DFT results

RhAu in I4₁/amd, tetragonal
functional: DFT-PBEsol
remark: without LO-TO splitting
highest Γ-point phonon frequency: 199 cm⁻¹

In3Ga2Al2Sb7 in R3m
functional: PET-OMat-S+D3(BJ) (machine-learned potential)
remark: without LO-TO splitting
highest Γ-point phonon frequency: 317 cm⁻¹

ZrAgZn in P-6m2
functional: DFT-HSE06
remark: without LO-TO splitting
highest Γ-point phonon frequency: 184 cm⁻¹

ordered FrNaTe₀.₇₅Se₀.₂₅ in I4mm, tetragonal, +1% uniaxial strain along [110]
functional: DFT-HSE06
remark: without LO-TO splitting
highest Γ-point phonon frequency: 180 cm⁻¹

LiCo₂Si in Fm3̄m, cubic, on the lattice of MnCo2Si
functional: MACE-MPA-0 (machine-learned potential)
remark: without LO-TO splitting
highest Γ-point phonon frequency: 397 cm⁻¹

tetragonal HfO₂, +5.4% shear strain between [001] and [110]
functional: DFT-HSE06
remark: without LO-TO splitting
highest Γ-point phonon frequency: 680 cm⁻¹
expt.: unstrained HfO2 (P21/c): highest zone-centre phonon 773 cm⁻¹ (Raman scattering)

LaCoGa₅ in P4/mmm, tetragonal
functional: HSE03
remark: without LO-TO splitting
highest Γ-point phonon frequency: 230 cm⁻¹

Ca3Al2O6 in I4/mmm
functional: DFT-PBEsol
remark: without LO-TO splitting
highest Γ-point phonon frequency: 760 cm⁻¹

Zn3Se2Te in Imm2
functional: SevenNet-l3i5+D3(BJ) (machine-learned potential)
remark: without LO-TO splitting
highest Γ-point phonon frequency: 217 cm⁻¹

HfZrTiN3 in P-6m2
functional: DFT-PBEsol
remark: without LO-TO splitting
highest Γ-point phonon frequency: 673 cm⁻¹

Ti₅Ir₄Al in P4/mmm, tetragonal
functional: MACE-MPA-0 (machine-learned potential)
remark: without LO-TO splitting
highest Γ-point phonon frequency: 318 cm⁻¹

Mg₄Bi₂O in I4/mmm, tetragonal
functional: DFT (LDA)
remark: without LO-TO splitting
highest Γ-point phonon frequency: 354 cm⁻¹